DFT results

Calculations on PtNi3Se6 (R3) with r2SCAN (remark: without LO-TO splitting) yield a highest zone-center phonon frequency of 242 cm-1. With PBEsol, we obtain for MgCu2Sn (Fm-3m) (remark: without LO-TO splitting) a highest zone-center phonon frequency of 236 cm-1. Calculations on ZrTiPtSe6 (P3m1) with rVV10 (remark: without LO-TO splitting) yield a highest zone-center phonon frequency of 260 cm-1. With PBEsol, we obtain for GeSiO4 (Cmmm) (at 3 GPa) (remark: without LO-TO splitting) a highest zone-center phonon frequency of 894 cm-1. In experiments on unstrained Pb0.5Sn0.5Te (alloy, cubic rocksalt, Fm-3m), the highest zone-centre phonon is 41.13 cm⁻¹ (300 K, inelastic neutron scattering). Calculations on PbSnTe2 (R3m) (-2.4% uniaxial strain along [1-100]) with HSE06 (remark: without LO-TO splitting) yield a highest zone-center phonon frequency of 142 cm-1. With SevenNet-l3i5 (machine-learned potential), we obtain for Zn4SSe2Te (P4/mmm) (remark: without LO-TO splitting) a highest zone-center phonon frequency of 235 cm-1. Calculations on Ca2MgNP (P4/mmm) with PET-OMat-S (machine-learned potential) (remark: without LO-TO splitting) yield a highest zone-center phonon frequency of 583 cm-1. Calculations on Pd2AgGa (I4/mmm) with PBEsol (remark: without LO-TO splitting) yield a highest zone-center phonon frequency of 216 cm-1. Calculations on SrY2F8 (C2/m) (-1.5% uniaxial strain along [001]) with PBEsol (remark: without LO-TO splitting) yield a highest zone-center phonon frequency of 452 cm-1. With LDA, we obtain for CsO4I (F-43m) (remark: without LO-TO splitting) a highest zone-center phonon frequency of 782 cm-1. Calculations on ZnIn2S2Se2 (P1) (at 4 GPa) with PBEsol (remark: without LO-TO splitting) yield a highest zone-center phonon frequency of 329 cm-1. With r2SCAN+D3(BJ), we obtain for Ca2CdIBr5 (Cm) (-1.2% uniaxial strain along [010]) (remark: without LO-TO splitting) a highest zone-center phonon frequency of 240 cm-1. With r2SCAN, we obtain for L12 TiRh3 (+3% uniaxial strain along [001]) (remark: without LO-TO splitting) a highest zone-center phonon frequency of 217 cm-1. With r2SCAN, we obtain for Ga3AlN3Sb (Cm) (+1.2% biaxial strain in the (001) plane) (remark: without LO-TO splitting) a highest zone-center phonon frequency of 602 cm-1. Calculations on γ′-TiCo3 (-2.4% biaxial strain in the (111) plane) with MACE-MPA-0 (machine-learned potential) (remark: without LO-TO splitting) yield a highest zone-center phonon frequency of 304 cm-1. With PBEsol, we obtain for Mg2Cd2Se3Te (Pm) (remark: without LO-TO splitting) a highest zone-center phonon frequency of 275 cm-1.